Calculated properties

At the DFT (r2SCAN) level, B2 ScZn (Pm$\bar{3}$m, cubic) shows a cell volume per atom of 18.5 Å³ per atom. In the lab, it shows a volume of 18.80 Å³/atom (diffraction).
According to r2SCAN+rVV10, Ba$_{3}$WO$_{3}$N$_{2}$ (Cc, monoclinic) has a calculated density of 6.79 g cm⁻³, a formation energy with respect to competing phases of -26 meV atom⁻¹ and an E$_{coh}$ per atom of 5.91 eV atom⁻¹.
At the r2SCAN+rVV10 level, RbTlSb$_{2}$Te$_{4}$ (P2/m, monoclinic) shows a calculated density of 6.16 g cm⁻³, a formation energy with respect to competing phases of 7 meV atom⁻¹ and an E$_{coh}$ per atom of 2.77 eV atom⁻¹.
At the PBEsol with the coupling to phonons level, Ba$_{2}$Cu$_{2}$Se (R$\bar{3}$m, rhombohedral) shows a Sommerfeld coefficient of 6.35 mJ/(mol K²).
At the DFT (r2SCAN) level, CsCl-type MgRh (Pm-3m) shows a heat of formation of -0.47 eV atom⁻¹.
According to r2SCAN+rVV10, Cs$_{4}$PbO$_{3}$ (P2$_{1}$, monoclinic) has a cell volume per atom of 28.5 Å³ per atom. Measurements on it find a volume of 29.84 Å³/atom (diffraction).
According to DFT (r2SCAN), CaGa$_{4}$ (I4/mmm, tetragonal) has a net spin moment of 0.00 Bohr magnetons per atom.
According to r2SCAN+rVV10, RbNaO (P4/nmm, tetragonal) has a calculated density of 3.96 g cm⁻³, a formation energy with respect to competing phases of -17 meV atom⁻¹ and an E$_{coh}$ per atom of 2.87 eV atom⁻¹.